Computed values

## alpha-PbO, two-dimensional structure, thickness of 2 layers
HSE06@PBE results
computed band-gap energy: 2.86 eV
experimental value: bulk PbO (tetragonal, P4/nmm): band gap 1.9 eV (indirect)

## InCd in Cmmm
DFT-PBE results
computed band-gap energy: 0.00 eV

## CoC₂N₂S₂ in C2/m, two-dimensional structure, thickness of 3 layers
rVV10 results
computed band-gap energy: 0.00 eV
experimental value: bulk CoC2N2S2 (C2/m): band gap 3.2 eV (powder, diffuse reflectance)

## MoRb₄Se₂S₂ in Cmm2
HSE06@PBE results
remark: doubtful: the k-points may have missed a band edge, or a crossing of bands
computed band-gap energy: 1.39 eV

## rock-salt LiBr in Fm3̄m
DFT (LDA) results
computed band-gap energy: 5.09 eV
experimental value: optical gap 7.2 eV (lowest absorption peak)

## (100)-oriented Al₄N₃F₃ surface in C2, film thickness 16.2 Å
PBE0@PBE results
computed band-gap energy: 3.72 eV

## ScGe₂InTe₅ in P3m1
rVV10 results
computed band-gap energy: 0.00 eV

## (112̄0)-oriented AlAg surface in P6̄m2, film thickness 8.8 Å
DFT-PBE results
computed band-gap energy: 0.00 eV